Computed values

We ran GGA-PBEsol on SnGeO4 (Cmmm) and found that its calculated minimum vertical band gap is 0.929 eV. We ran MACE-MPA-0 (machine-learned potential) on TiSiC₂ (P3m1, trigonal) (remark: without LO-TO splitting) and found that its highest-frequency Γ mode without LO–TO splitting is 637 1/cm. When PdAg2Sn (Fm-3m) is calculated with PET-MAD-S 1.6 (machine-learned potential) (remark: doubtful: the cell is unstable against strain in DFT), the elastic constant C11 is 80.53 GPa, the elastic constant C12 is 107.8 GPa and the elastic constant C44 is 50.83 GPa. We ran PET-OMAD-S (machine-learned potential) on rocksalt MgO (pressurized to 3 GPa) and found that its polycrystalline P-wave velocity is 9.829 km/s, its transverse acoustic velocity vT in polycrystalline form is 6.047 km/s and its elastic Debye temperature θD is 947.4 K. Measurements on MgO (Fm-3m) at ambient pressure find a Debye temperature of 941 K. Measurements on MgO (periclase, Fm-3m) at ambient pressure find a transverse speed of sound of 6.01 km/s. Measurements on MgO (rock salt, Fm-3m) at ambient pressure find a longitudinal speed of sound of 9.707 km/s (300 K, Hill average from single-crystal constants, ultrasonic pulse). We ran PET-OMat-S (machine-learned potential) on A15 V3Si (Pm-3n) (at 3 GPa) and found that its atomic volume is 12.8 A^3/atom. Experiment gives V3Si (Pm-3n) at ambient pressure a volume of 13.15 Å³/atom (diffraction). When MoPt (Pmma) is calculated with r²SCAN, the enthalpy of formation is -0.35 eV atom⁻¹. We ran r²SCAN on V (Im-3m) (+1% biaxial strain in the (001) plane) (remark: doubtful) and found that its phonon contribution to the basal-plane electrical resistivity at 300 K is 31.62 uOhm cm, its e-ph resistivity at 300 K (I ∥ c) is 30.90 uOhm cm, its λep is 1.907 and its electron MFP at 300 K is 1.310 nm. In experiments on unstrained V (Im-3m), the resistivity is 19.7 μΩ cm (polycrystal, 293 K, handbook value), the resistivity is 19.9 μΩ cm (293 K) and the electron–phonon coupling constant is 0.6 (empirical, from tunnelling or Tc measurements). When WC-type TaC (P-6m2, hexagonal) is calculated with PET-OMAD-S (machine-learned potential), the elastic constant C44 is 96.46 GPa, the isotropic Poisson ratio (VRH) is 0.295, the polycrystalline P-wave velocity is 5.591 km/s, the transverse acoustic velocity vT in polycrystalline form is 3.015 km/s and the elastic Debye temperature θD is 446.3 K. Experiment gives TaC (NaCl type, Fm-3m) a Debye temperature of 616 K (calorimetric). Experiment gives TaC (face centered cubic, Fm-3m) a Poisson's ratio of 0.24.